Calculated properties

Si8Ge7C (F-43m) by DFT (PBEsol) -> ΔH_f 0.15 eV per atom
gallium monoselenide, nanosheet by DFT (PBEsol) -> softest optical mode frequency at q = 0 (negative if unstable) 49.30 cm^-1
Sn3Si2GeSe12 (P1) by SevenNet-0 (machine-learned potential) -> ΔH_f -0.30 eV per atom
CsAuTe (Pmma), -2.4% biaxial strain in the (001) plane by mBJ -> calculated band gap 1.59 eV
Cu4Sc3GaO8 (P-3m1), on the lattice of Cu4In3GaO8 by DFT (PBEsol) -> calculated band gap 0.70 eV
GeWS2Te2 (P3m1) by MACE-MPA-0 (machine-learned potential) (remark: doubtful: it includes the strain energy of another functional's geometry) -> ΔH_f -0.10 eV per atom
RuCo3Si4 (R3), -1.5% uniaxial strain along [1-100] by DFT (PBEsol) -> c-axis lattice parameter 7.832 Å, D_calc 7.255 g/cm³, nearest-neighbor distance averaged over all atoms 2.303 Å, shortest Ru–X distance (X in the first shell) 2.352 Å, maximum distance from Ru to its first-shell neighbors 2.803 Å, average transverse strain 0.443 %
Co2Ni2GeSi3 (Pm) by DFT (r2SCAN) -> D(E) averaged from about 0.2 eV below to about 0.2 eV above E_F 0.311 states/eV per atom
LiBaFeF6 (P-31c) by PBE+U -> ΔH_f -3.35 eV per atom
ScMn2OsB4 (Cmcm) by DFT (PBE) -> largest atomic spin magnetic moment 0.000 μ_B
HfTiZr2O8 (P-1), +1.5% biaxial strain in the (001) plane by MACE-MPA-0 (machine-learned potential) -> volume 12.7 Å³/atom
Ga2AlN3 (Immm), +1% uniaxial strain along [001] by DFT-LDA -> calculated direct gap E_g,dir 1.313 eV; vs experiment: Ga2AlN3 (alloy, P63mc): band gap 4.09 eV (film, photoluminescence peak)
rhombohedral aluminum trifluoride, on the lattice of GaF3 by optB88-vdW -> bulk modulus K 23 GPa; vs experiment: unstrained AlF3 (R-3c): bulk modulus 53.06 GPa (powder, 295 K, diamond-anvil X-ray diffraction)
elpasolite dicesium sodium yttrium hexachloride, at 0.5 GPa by DFT (r2SCAN) (remark: doubtful) -> directionally averaged hole effective mass (harmonic mean) 1.780 m0
PbSc2B2O7 (R32) by DFT (r2SCAN) -> ΔH_f -2.81 eV per atom
B2 TiZn (Pm-3m) by SevenNet-l3i5 (machine-learned potential) -> volume 15.6 Å³/atom
monoclinic hafnium dioxide (P2_1/c) by WC -> electron effective mass m* 1.43 m0
Rb2LiBiCl6 (P4/mmm) by DFT-LDA -> electron effective mass m* 0.20 m0
In2PAs (P-4m2), +4.5% uniaxial strain along [001] by hybrid DFT (HSE06) -> calculated direct gap E_g,dir 0.711 eV
Ba2BiTaO6 (C2/m) by DFT (PBE) -> D_calc 7.799 g/cm³, nearest-neighbor distance averaged over all atoms 2.191 Å, length of lattice vector a 10.55 Å, unit cell dimension b 6.100 Å, c-axis lattice parameter 6.160 Å, lattice parameter β (conventional cell) 125.2 deg
CoAg (P6_3/mmc) by MACE-MPA-0 (machine-learned potential) -> volume 14.7 Å³/atom
LaAlO3 (Imma), at 1.5 GPa by DFT (PBEsol) -> maximum distance from Al to its first-shell neighbors 1.894 Å, volumetric change -0.746 %
PtPdFe2 (C2/m) by DFT (PBEsol) -> magnetic moment 1.58 μB/atom
GdMn2Sb2 (P-3m1), at 6 GPa by WC -> DOS at E_F 0.680 states/eV per atom, spin polarization ratio near the Fermi energy -16.52 %, largest atomic spin magnetic moment 6.943 μ_B
Hf2TaGeO8 (Pmm2), at 3 GPa by DFT (PBEsol) -> volume 10.5 Å³/atom
TiSnS4, nanosheet, +2.4% biaxial strain in its plane by HSEsol -> calculated direct gap E_g,dir 1.475 eV
Al2PAs (P3m1), -3% uniaxial strain along [0001], other dimensions held by HSE06@PBE -> calculated direct gap E_g,dir 2.548 eV
MoReS2Se2 (P3m1) by PBE+D3(BJ) -> length of lattice vector a 3.184 Å, c-axis lattice parameter 12.39 Å, D_calc 7.698 g/cm³, nearest-neighbor distance averaged over all atoms 2.438 Å
ScGe2BiO6 (Amm2) by SevenNet-0 (machine-learned potential) -> softest optical mode frequency at q = 0 (negative if unstable) -124.2 cm^-1
YGa2N3 (P3m1) by hybrid DFT (HSE06) -> calculated band gap 2.25 eV
PbMnSe2 (I4_1/amd) by hybrid DFT (HSE06) -> magnetic moment 0.00 μB/atom
PdNi2 (P-3m1) by PET-OMat-S (machine-learned potential) -> softest optical mode frequency at q = 0 (negative if unstable) 96.17 cm^-1